1. chalcopyrite CuAlSe2 (I-42d), -1.5% biaxial strain in the (001) plane: DFT-PBEsol mean atomic volume 21.1 A^3/atom [measured: unstrained CuAlSe2 (I-42d): volume = 21.54 Å³/atom (diffraction)]
2. Ga3InSeS3 (P3m1), -2% uniaxial strain parallel to [0001]: PBE+D3(BJ) cell length a 3.711 Å, unit-cell parameter c 15.47 Å, density 4.492 g cm⁻³, ⟨dNN⟩ 2.425 Å, shortest bond length from In to its first coordination sphere 2.496 Å, first-shell In bond distance (max.) 2.609 Å
3. BiCs2SbTe4 (C2/m): PET-MAD-S 1.6 (machine-learned potential) mean atomic volume 40.8 A^3/atom
4. InAs (P63/mmc): DFT-PBEsol density 6.866 g cm⁻³, ⟨dNN⟩ 2.843 Å, cell length a 3.963 Å, unit-cell parameter c 6.748 Å, min. NN distance for In 2.843 Å [measured: InAs (F-43m): density = 5.69 g/cm³]
5. PbSi5N8 (Pm): GFN1-xTB (tight binding) Debye temperature from elastic constants 542.4 K
6. Al4TeSeS2 (P3m1), at 3 GPa: GW (G₀W₀@PBE) computed energy gap 1.06 eV
7. Hf2Mg3O7 (Cmc21), ε_biax = +1.5% in the (001) plane: DFT (r2SCAN) mean atomic volume 11.4 A^3/atom
8. Ge2BiSbSe5 (R3m), biaxially strained by +1% in the (0001) plane, cell otherwise fixed: rev-vdW-DF2 ⟨dNN⟩ 2.779 Å, shortest bond length from Sb to its first coordination sphere 2.839 Å, first-shell Sb bond distance (max.) 2.977 Å
9. ZrV (Pm-3m), +1.2% uniaxial strain parallel to [001]: DFT-PBEsol density 6.446 g cm⁻³, ⟨dNN⟩ 2.876 Å, shortest bond length from V to its first coordination sphere 2.876 Å, first-shell V bond distance (max.) 2.876 Å, average Poisson strain -0.446 %
10. Sb2Se2Te, sheet: revPBE+SOC (remark: doubtful) IP 5.27 eV
11. CrCuO2F2 (P21/m): DFT (r2SCAN) maximum atom-resolved spin moment 2.100 μB
12. Ti2Pt2GeSi (P-4m2), -0.75% biaxial strain in the (001) plane: DFT-PBEsol lattice strain perpendicular to the (001) planes 0.931 %
13. Ni2GeO4 (Fd-3m), +1.6% biaxial strain in the (001) plane, other dimensions held: DFT-PBEsol hole conductivity effective mass (directional harmonic mean) 1.613 m0, maximum atom-resolved spin moment 1.543 μB, strain energy Es 6.662 meV per atom, half-trace of the in-plane stress tensor (compression negative) 6.826 GPa [measured: unstrained Ni2GeO4 (spinel, Fd-3m): ordered moment = 2.2 μB (for Ni, neutron diffraction)]
14. Ti5Cr2N7 (C2/m), C2/m order with 33% unlike pairs: DFT-PBEsol magnetic moment per atom 0.26 μB/atom
15. LuYLa2O6 (P3m1), -0.5% uniaxial strain parallel to [0001]: DFT-PBE CBM effective mass 1.09 m0
16. TiHfSi2 (P21/m), ε_biax = +2% in the (100) plane: DFT-PBE computed energy gap 0.00 eV
17. Co4Hf4Ge7 (I4/mmm): PET-OMat-S (machine-learned potential) mean atomic volume 15.1 A^3/atom
18. BSbGaAl2As5 (R3m): DFT (r2SCAN) mean atomic volume 22.8 A^3/atom
19. M'-type dysprosium orthotantalate, biaxially strained by +2% in the (010) plane, cell otherwise fixed: DFT-PBEsol ⟨dNN⟩ 2.000 Å, shortest bond length from Dy to its first coordination sphere 2.326 Å, first-shell Dy bond distance (max.) 2.556 Å
20. Ru5Pt3Ag2 (Cmmm): DFT (r2SCAN) DOS within ~0.2 eV of EF 1.062 states/eV per atom, near-EF spin polarization -16.41 %, maximum atom-resolved spin moment 1.297 μB
21. HfTaNbC3 (P-3m1), P-3m1 order with 0% unlike pairs: PET-OMat-S (machine-learned potential) total energy with respect to the P3m1-ordered phase 12.27 meV per atom
22. ZnSnF6 (Pm), +2% biaxial strain in the (100) plane: PBE+D3(BJ) first-shell Sn bond distance (max.) 2.105 Å, lattice strain perpendicular to the (100) planes -1.086 %
23. LiVO3 (R-3): DFT-PBEsol hole conductivity effective mass (directional harmonic mean) 1.845 m0
24. Pd2Ag (Cmcm), at 8 GPa: MACE-MPA-0 (machine-learned potential) mean atomic volume 15.4 A^3/atom